Computed values

* strontium hexaaluminate (SrAl12O19): DD-r²SCANH with spin-orbit coupling theoretical bandgap energy 8.5 eV [experiment: band gap = 7.6 eV (magnetoplumbite, approximate)]
* zinc-blende GeC (F-43m), (311) surface: r2SCAN (remark: may be polar) surface energy γ 2.7 J/m^2
* MgSnI4 (P2/m): r2SCAN elastic shear modulus 6 GPa, tensile modulus 15 GPa
* β-InGaO3: r²SCAN for the defects, against the other code's G0W0 band edges p-type Fermi-level pinning energy relative to the G₀W₀ valence band maximum 1.37 eV, n-type doping limit below the G0W0 CBM -1.80 eV
* strontium bismuth telluride Sr9Bi2Te6 (C2/m), neutral Te-site vacancy (V(Te)): r²SCAN+rVV10 net magnetic moment of the vacancy supercell relative to the pristine supercell 0.00 μB
* reidite (ZrSiO4), (001) facet: r2SCAN ionization potential 7.7 eV
* CsRb3 intermetallic (P6_3/mmc): r2SCAN volume 102 Å³ per atom
* holmium rhodium phosphide HoRh2P2 (P4/nmm): r2SCAN crystallographic density D_x 9.13 g/cm^3, formation energy with respect to competing phases 67 meV/atom, N(E_F) 0.43 per eV per atom
* lithium calcium titanium oxide Li2CaTiO4 (P3_121): r2SCAN B_0 67 GPa
* Ag13Zn2 intermetallic (P-1), (01-1) facet: r2SCAN surface energy γ 1.0 J/m^2
* scandium titanium carbide Sc2Ti2C3 (C2/m): r2SCAN crystallographic density D_x 3.93 g/cm^3, formation energy with respect to competing phases 57 meV/atom, cohesive energy 6.51 eV atom⁻¹, N(E_F) 0.32 per eV per atom
* Sc2PdAu (Fm-3m): r2SCAN B_0 119 GPa
* Zr4Mo3C2N2 (I4/mmm): r2SCAN heat of formation -1.1 eV atom⁻¹
* calcium cadmium beryllium fluoride CaCdBe2F8 (I-4): a hybrid's calculation of manganese's light (HSE06 ΔSCF on r²SCAN+U's structure, scaled to measurement) emission energy E_em of Mn²⁺ 2.62 eV
* KBa3CuTe4 (R3m): HSE06 theoretical E_g (direct) 1.72 eV, theoretical fundamental gap including spin–orbit effects 1.49 eV
* silver titanium tin sulfide Ag12Ti5SnS18 (P3): r²SCAN+rVV10 theoretical bandgap energy 1.0 eV
* L12-ordered CoPt3: r2SCAN magnetic moment 0.8 μB/atom [experiment: saturation moment per atom = 0.61 μB]
* vanadium rhenium boride VRe4B3 (I4/mcm), (102) facet: PBEsol surface energy γ 3.1 J/m^2
* TiAs (P63/mmc), (10-11) surface: r2SCAN surface energy γ 1.3 J/m^2
* Be2SiC2 (P-4m2): r2SCAN heat of formation -0.2 eV atom⁻¹
* BaTe2O7 (P2_12_12_1): r2SCAN elastic shear modulus 29 GPa, tensile modulus 78 GPa
* Mg3Co4Al8 intermetallic (Fm-3m): r2SCAN heat of formation -0.2 eV atom⁻¹
* L-LiTa3O8: r2SCAN theoretical bandgap energy 4.2 eV
* bismuth nickel cobalt oxide Bi3Ni2CoO8 (Pmc2_1): r²SCAN+U elastic shear modulus 41 GPa, tensile modulus 107 GPa
* Cu2Au3 (P4132): r2SCAN magnetic moment 0.0 μB/atom
* AgGaSi3H2Br3 (C2/m): derived from a search for surface states (r²SCAN) surface-to-bulk band gap ratio (semilocal DFT) 100 %
* ZrPt8Be4 intermetallic (I4/mmm), (110) facet, alternate slab termination: r2SCAN surface energy γ 1.6 J/m^2
* W8Fe2Al intermetallic (P4/nmm): r2SCAN volume 15 Å³ per atom
* Bi4ZnW3O16 (Ccc2): HSE06 theoretical bandgap energy 3.3 eV
* silver sulfide Ag2S (I4_132): HSE06 theoretical bandgap energy 0.8 eV [experiment: Ag2S (P21/c): band gap = 1.0 eV (diffuse reflectance spectroscopy)]
* calcium magnesium sulfide CaMgS2 (Fd-3m): HSE06 theoretical E_g (direct) 3.72 eV
* Ba4Ga2TiTeO12 (R-3m): HSEsol volume 12 Å³ per atom